Fe2CoPd (110) (P4/mmm, #123), 7.8 Å thick film by DFT-LDA → net magnetic moment 1.96 μB/atom
rock-salt scandium nitride (Fm-3m, #225) by DFT-LDA → theoretical band gap 0.00 eV; vs experiment: band gap 0.9 eV
InGaAs2 (P3m1), (11-20) surface, 4.1 Å film by GGA-PBEsol → surface energy 0.44 J/m2
ordered GaP0.2As0.8 (Cm, #8) by GGA-PBE → lattice constant a 6.980 Å, lattice constant b 4.030 Å, lattice constant c 16.61 Å
InGaAl2N4 (Pm, #6), substitutional Sn on the Ga site, substituted fraction x = 1/4 by GGA-PBEsol → lattice constant a 5.298 Å, lattice constant b 3.246 Å, lattice constant c 5.655 Å, mean distance from the doped site to its 4 nearest neighbours 2.128 Å, change in volume per atom 2.705 %
Sn2Si3C2Ge3 (P1, #1), substitutional N on the C site (next to 1 Si), substituted fraction x = 1/6 by GGA-PBE → lattice constant a 3.805 Å, lattice constant b 5.356 Å, lattice constant c 9.987 Å, mean distance from the doped site to its nearest neighbour 1.817 Å, change in volume per atom 0.286 %
In3Al2P2As3 (010) (Cm, #8), 8.3 Å thick film by SevenNet-l3i5 (machine-learned potential) → surface energy 0.59 J/m2
ordered Si0.875Ge0.125 (P-43m, #215) by GGA-PBE → density 2.675 g/cm³, mean distance to the nearest neighbour 2.380 Å, lattice constant a 5.508 Å, mean distance from Ge to its 4 nearest neighbours 2.415 Å, mean distance from Si to its 4 nearest neighbours 2.381 Å
HfTaC2 (10-10) (R-3m, #166), 5.5 Å thick film by GGA-PBE → density of states within about 0.2 eV of the Fermi level 0.554 states/eV per atom
Cs2PdHgI6 (I4/mmm, #139) by PET-OMat-S (machine-learned potential) → volume 44.8 Å³/atom
Y2Ni2Ge (100) (Immm, #71), 8.2 Å thick film by r2SCAN+rVV10 → density of states within about 0.2 eV of the Fermi level 0.680 states/eV per atom
TaN (P-62m), (10-10) surface, 7.5 Å film by AM05 → work function 3.92 eV; vs experiment: TaN (phase not stated): work function 4.3 eV (film, approximate, gate metal)
Au2O3 (auric oxide) (Fdd2, #43), (010) facet, 6.4 Å thick film by r²SCAN → electron affinity 6.36 eV
CoAg (10-10) (P63/mmc, #194), 4.6 Å thick film by GGA-PBEsol → density of states within about 0.2 eV of the Fermi level 1.267 states/eV per atom, spin polarisation near the Fermi level -73.86 %, largest spin moment on one atom 1.726 μB
SbBr3 (C2/m), sheet, 1 layer by PBE+D3(BJ) → formation energy -0.78 eV/atom
ordered AlSe0.75S0.25 (P3m1, #156), substitutional Sn on the Al site (site 2 of 4), substituted fraction x = 1/16 by r2SCAN+D3(BJ)-ATM (remark: doubtful) → substitution energy 2.03 eV
zinc-blende InP (F-43m), (110) surface, 8.4 Å film by HSE06@PBE → electron affinity 3.82 eV; vs experiment: electron affinity 4.4 eV ((110) face, derived from the photoelectric threshold)
ordered AlSe0.5S0.5 (R3m, #160), free-standing 2D crystal, 1 ML by PBEsol+D3 (remark: doubtful) → electron affinity 4.18 eV
TiTaSi4 (010) (P21/m, #11), 5.4 Å thick film by DFT-LDA (remark: doubtful: it includes the strain energy of another functional's geometry) → surface energy 1.94 J/m2
Ge2SiN4 (R3m, #160), substitutional Ga on the Si site (6-fold site), substituted fraction x = 1/4 by DFT-LDA (remark: doubtful: it includes the strain energy of another functional's geometry) → substitution energy 3.71 eV
Ga3Sc2AlP5N (P31m, #157) by GGA-PBEsol (remark: doubtful: the gap is so narrow that the bands may be inverted) → mean electron effective mass 0.11 m_e
SnPtS2Se2 (Pm) by PBE+D3(BJ) (remark: doubtful: the gap is so narrow that the bands may be inverted) → hole mass (harmonic mean over directions) 0.295 m_e
Y2AlSnGe2, thin (100)-oriented layer, film thickness ~10 Å, plane indexed on the ordered lattice by GGA-PBEsol → density of states within about 0.2 eV of the Fermi level 0.500 states/eV per atom
Cd2Zn3S3Se2 (11-20) (R3m, #160), 3.9 Å thick film by GGA-PBEsol → ionization energy 5.96 eV
GeBi2Te4, neutral Bi antisite on the Ge site in a sheet, 28-atom simulation cell, biaxially strained in-plane by +1% by GGA-PBEsol → height between the outermost atoms 11.17 Å, mean outward shift of the defect site's first shell of neighbours 0.252 Å, largest shift of a host atom 0.252 Å
Ta2V3Si (P63/mmc), (10-10) surface, 12.7 Å film by GGA-PBEsol → work function 4.39 eV
geikielite (magnesium titanate), (0001) facet, 18.5 Å thick film by GGA-PBE → electron affinity 2.31 eV
YAl2Ge2 (P-3m1) by PET-OMat-S (machine-learned potential) → formation energy -0.42 eV/atom
Ti2CoAuGe2 (Pmn21, #31) by GGA-PBEsol → bulk modulus 168 GPa
InAl3AsBi3 (010) (Cm, #8), 8.9 Å thick film by GGA-PBEsol → electron affinity 3.96 eV
MgZn2O3 (010) (Imm2, #44), 9.7 Å thick film by GGA-PBE → ionization energy 6.25 eV
MgZn4SSe4 (11-20) (R3m, #160), 6.1 Å thick film by GGA-PBE → electron affinity 3.68 eV